DFT results

PBEsol gives AgGdOSe (P4/nmm, No. 129) a volume of 18 Å³/atom.
r2SCAN+rVV10 gives S6Se4Sn3Ta2 (P3m1, No. 156) (at a pressure of 1.5 GPa) a relative volume change of -3.973 %.
r2SCAN predicts that AgIn4Ta5 (P4/mmm, No. 123) (at a pressure of 4 GPa) has a n(193 nm) of 1.907 and an extinction coefficient κ (λ = 193 nm) of 2.567.
optB88-vdW gives UAl2 (Fd-3m) a DOS near E_F (about ±0.2 eV) of 1.734 states/eV per atom, a DOS spin polarization near E_F of 31.01 % and a largest on-site spin moment of 2.004 μB.
HSE06 predicts that GeSi5 (P2/c, No. 13) ((001) plane strained biaxially by +1%) has a volume of 21 Å³/atom.
As measured, Br (Cmce) has a density of 4.05 g/cm³ (orthorhombic, 123 K) and a = 6.726, b = 4.645, c = 8.702 Å (250 K, diffraction, on the paper's own axes). r2SCAN+D3(BJ) gives Br (Cmce) a theoretical density of 4.248 g/cm^3, an average nearest-neighbour interatomic distance of 2.354 angstrom, a lattice parameter a of 6.859 angstrom, a b-axis length of 4.194 angstrom, a unit-cell edge length c of 8.686 angstrom and an average first-shell bond length around the Br site of 2.354 angstrom.
In the lab, ZnSnO3 (R-3) shows a band gap of 3.7 eV (powder, optical absorption). r2SCAN predicts that ilmenite-type zinc tin trioxide has a calculated band gap of 2.2 eV.
PET-MAD-S 1.6 (machine-learned potential) gives AuCuIn2Sb4 (P3m1) a volume of 25 Å³/atom.
HSE06+D3 predicts that COS (R3m) (at 0.5 GPa) has a calculated E_g (direct) of 6.252 eV.
LDA gives Ir2MgO6 (Cmmm, No. 65) a DOS near E_F (about ±0.4 eV) of 0.505 states/eV per atom.
SevenNet-0 (machine-learned potential) predicts that Ge4Ru (P3121, No. 152) has a second-order elastic constant C44 of 13.09 GPa, a ν (Hill average) of 0.445, a v_L (polycrystal) of 3.832 km s⁻¹, a polycrystalline transverse sound velocity of 1.211 km s⁻¹ and a Debye temperature Θ_D from the average sound velocity of 157.5 K.
optB88-vdW predicts that CuNiPtSc (Pmmm, No. 47) (remark: doubtful: it includes the strain energy of another functional's geometry) has an enthalpy of formation of -0.7 eV/atom.
HSE06 predicts that In4S3Si (P2/c, No. 13) has a calculated band gap of 0.0 eV.
vdW-DF2 predicts that AlAs4Ga6Sb3 (Imm2, No. 44) has a volume of 29 Å³/atom.
PBEsol predicts that Co4FeNi2 (R3m, No. 160) ((0001) plane strained biaxially by -0.5%) has a DOS near E_F (about ±0.2 eV) of 1.119 states/eV per atom, a DOS spin polarization near E_F of -57.83 %, a largest on-site spin moment of 2.160 μB, an elastic strain energy of 0.833 meV per atom and a mean in-plane stress (negative in compression) of -2.446 GPa.
LAK predicts that Au4Ca5In (P4/mmm, No. 123) has a DOS near E_F (about ±0.2 eV) of 0.604 states/eV per atom.
r2SCAN gives AlGe2Mo2Pd3W (Pm, No. 6) an average first-shell bond length around the Pd site of 2.730 angstrom.
PET-OMat-S (machine-learned potential) predicts that FeNaP2Ru (F222, No. 22) (ordered I-4m2 structure) has a volume of 15 Å³/atom.
PBEsol gives EuNiSnGe2 (I4mm) (on the lattice of CaNiSnGe2) a DOS near E_F (about ±0.2 eV) of 0.639 states/eV per atom, a DOS spin polarization near E_F of 47.68 % and a largest on-site spin moment of 6.526 μB.
PBEsol predicts that Ba2Lu2O5 (P4/mmm) (remark: without LO-TO splitting) has a maximum zone-center phonon frequency (no LO-TO splitting) of 723 cm^-1.
HSE06+D3 predicts that SSe2 (P21, No. 4) (at a pressure of 2 GPa) has a volume of 25 Å³/atom.
LAK gives Mg3Y3RhAgZn (P-6) (remark: doubtful) a DOS near E_F (about ±0.2 eV) of 0.704 states/eV per atom.
PBEsol gives IPSrZr (R3m, No. 160) an enthalpy of formation of -1.2 eV/atom.
r2SCAN gives BaLi2Nb2O7 (I4/mmm, No. 139) an average electron effective mass of 0.45 m_0.